Q: What does r²SCAN give for spinel Rh2CuS4 (space group Fd-3m)?
A: The atomic volume is 17 Å³/atom.
As measured, it has a volume of 16.76 Å³/atom (diffraction).

Q: What does r²SCAN give for Sn2Ba3N2 (space group P21/m)?
A: The atomic volume is 29 Å³/atom.

Q: What does r2SCAN+rVV10 give for KCuZnTe2 (space group Cm) (no spin)?
A: The atomic volume is 27 Å³/atom.

Q: What does r²SCAN give for AlLiS2 (space group Pna21)?
A: The atomic volume is 20 Å³/atom.

Q: What does r²SCAN give for Ga16Rh7Hf6 (space group Fm-3m)?
A: The atomic volume is 16 Å³/atom.

Q: What does HSE give for grossite (Al4CaO7)?
A: The atomic volume is 12 Å³/atom.
Experimentally, Al4CaO7 (C2/c) has a volume of 12.42 Å³/atom (295 K, diffraction).

Task: estimate the r²SCAN result for La2PdCu3 (space group Fmmm).
Answer: atomic volume 21 Å³/atom

Q: What does r²SCAN give for NiLaLi (space group Cmcm)?
A: The atomic volume is 22 Å³/atom.

Task: estimate the r2SCAN+rVV10 result for Li8SiO6 (space group P63cm).
Answer: atomic volume 9 Å³/atom
Experimentally, it has a volume of 9.03 Å³/atom (diffraction).

Q: What does r2SCAN+rVV10 give for Ti5Bi (space group Cmmm)?
A: The atomic volume is 18 Å³/atom.

Task: estimate the r²SCAN result for Au15Pd2Sr2 (space group R-3m).
Answer: atomic volume 20 Å³/atom

Q: What does r²SCAN give for NiNbAs2 (space group Pnma)?
A: The atomic volume is 15 Å³/atom.
As measured, it has a volume of 15.42 Å³/atom (diffraction).

Q: What does r²SCAN give for ordered Sn0.25Ge0.25Si0.5 (space group I-42d)?
A: The atomic volume is 24 Å³/atom.

Q: What does r2SCAN+rVV10 give for LiZn3Se4 (space group I-42m)?
A: The atomic volume is 22 Å³/atom.

Q: What does r2SCAN+rVV10 give for SnHf2 (space group Pnma)?
A: The atomic volume is 21 Å³/atom.

Task: estimate the r2SCANh result for AlZnAsS (space group Pca21).
Answer: atomic volume 21 Å³/atom